Calculated properties

We ran r²SCAN on hexagonal InW2N3 (indium tungsten nitride) (P-6m2) and found that its magnetic moment is 0.0 Bohr magnetons per atom.

When Pr2IrCu (P21/m) is calculated with GGA-PBEsol, the shear modulus is 25 GPa and the Young's modulus is 66 GPa.

We ran r²SCAN on the (213) surface plane of orthorhombic intermetallic LaNiRu (Imma) and found that its surface energy is 1.4 J m⁻².

We ran r²SCAN on triclinic Nb11VB23H (P1) and found that its energy relative to competing phases is 25 meV/atom and its DOS(E_F) is 0.28 per eV per atom.

We ran r2SCAN+U on triclinic La8Mg4Ga2Ge2O23 (P1) and found that its shear modulus is 81 GPa and its Young's modulus is 206 GPa.

When Zr5Se8 (Cm) is calculated with r2SCAN+rVV10, the volume is 24 Å3/atom.

We ran r2SCAN, against HSE06's band edges on H at an interstitial site (H_i) in tetragonal BaPbTeIF (P4/nmm) and found that its donor energy level below the bottom of the conduction band is 0.87 eV, its acceptor transition level relative to the valence band maximum is 0.80 eV, its ionisation energy of the defect's deepest level with respect to the closer band edge is 0.80 eV and its formation energy of H_i⁺ at the VBM is 1.19 eV.

When rhombohedral MgTi4C3N2 (R-3m) is calculated with GGA-PBEsol, the incompressibility is 243 GPa.

We ran the study of a defect (r2SCAN+rVV10, along one configuration coordinate) on a Sb dopant on a Te site (Sb_Te) in orthorhombic Li4CdTe3 (lithium cadmium telluride) (C2221) and found that its room-temperature linewidth of the acceptor emission band is 0.36 eV and its total Huang-Rhys (HR) factor of the defect centre is 13.4.

When cubic Na3OI (Pm-3m) is calculated with G0W0 with spin-orbit coupling, the computed energy gap is 4.3 eV.

When the (10-11) surface plane of rhombohedral Pd3Te2 (palladium telluride) (R32) (slab: large) is calculated with r²SCAN, the ΔE_OH* (r2SCAN) is 0.94 eV, the ΔE_COOH* (r2SCAN) is -0.45 eV and the r²SCAN relative adsorption energy ΔΔE_ads(OH − COOH) is 1.39 eV.

We ran r²SCAN on the (10-1) surface plane of monoclinic Rb2ZnI4 (rubidium zinc iodide) (P21/m) and found that its surface energy is 0.1 J m⁻².

When hexagonal intermetallic Li5CoIr3 (P-62m) is calculated with r²SCAN, the calculated density is 10.43 g/cm³, the energy relative to competing phases is 280 meV/atom, the E_coh is 3.76 eV per atom and the DOS(E_F) is 0.44 per eV per atom.

We ran r2SCAN+rVV10 on trigonal Sb2As2Te3 (P-3m1) and found that its volume is 30 Å3/atom.

When monoclinic MgZr2Ta3C6 (magnesium zirconium tantalum carbide) (C2/m) is calculated with r²SCAN, the volume is 12 Å3/atom.

When the (001) surface plane of tetragonal Sr2NiO3 (strontium nickel oxide) (P42/mmc) (no spin) is calculated with r²SCAN, the ionization energy is 2.3 eV.

We ran r2SCAN+rVV10 on hexagonal ZrNb2S6 (zirconium niobium sulfide) (P63/mcm) and found that its incompressibility is 46 GPa.

When hexagonal TaNb2N3 (tantalum niobium nitride) (P-6m2) is calculated with r²SCAN, the calculated density is 10.44 g/cm³, the energy relative to competing phases is 13 meV/atom, the E_coh is 7.20 eV per atom and the DOS(E_F) is 0.05 per eV per atom.

When hexagonal intermetallic SrTh3Al8 (P6/mmm) is calculated with r²SCAN, the computed energy gap is 0.0 eV.

We ran r²SCAN on the (101) surface plane of orthorhombic intermetallic Fe2Ga (Pnma) and found that its surface energy is 1.8 J m⁻².

We ran r2SCAN+rVV10 on Sc3ZrGaSi2Te (Cmcm) and found that its incompressibility is 78 GPa.

We ran r²SCAN on tetragonal intermetallic Zr3Os2Cd2 (I4/mmm) and found that its volume is 19 Å3/atom.

We ran r²SCAN on orthorhombic Zr3Ir4Si4 (zirconium iridium silicide) (Immm) and found that its formation energy is -1.1 eV per atom.

We ran HSE on orthorhombic Mn2TiO5 (manganese titanium oxide) (Cmcm) and found that its computed direct gap E_g^dir is 3.14 eV, its calculated density is 4.29 g/cm³ and its energy relative to competing phases is 38 meV/atom.

We ran r2SCAN+rVV10 on cubic Cd3S2BrCl (P213) and found that its formation energy is -0.9 eV per atom.

When the (100) surface plane of cubic intermetallic Ti5Os8Sn3 (Pm-3m) is calculated with r2SCAN+rVV10 (remark: may be polar), the surface energy is 3.1 J m⁻².

When the (001) surface plane of orthorhombic AgTe (silver telluride) (Pmmn) is calculated with r2SCAN+D4, the work function Φ is 5.1 eV.

When orthorhombic CsZnAmSe2S (Cmcm) is calculated with r²SCAN (remark: the magnetic order is undecided), the max. atomic moment is 5.96 Bohr magnetons, the magnetization is 0.39 T and the FM stabilisation energy against the most favourable competing order is 1 meV per magnetic atom.

When BaIrO3 (P63cm) is calculated with r²SCAN, the volume is 15 Å3/atom. In the lab, BaIrO3 (Pm-3m) shows a volume of 13.79 Å³/atom (diffraction).

We ran r2SCAN+rVV10 on Pb2Ac2O7 (P21) and found that its magnetic moment is 0.0 Bohr magnetons per atom.

When orthorhombic NaLiCuP (sodium lithium copper phosphide) (Pmn21) is calculated with r²SCAN, the volume is 19 Å3/atom.

We ran r2SCAN+U on Ni5Cr2O8 (P-1) and found that its magnetic moment is 0.5 Bohr magnetons per atom.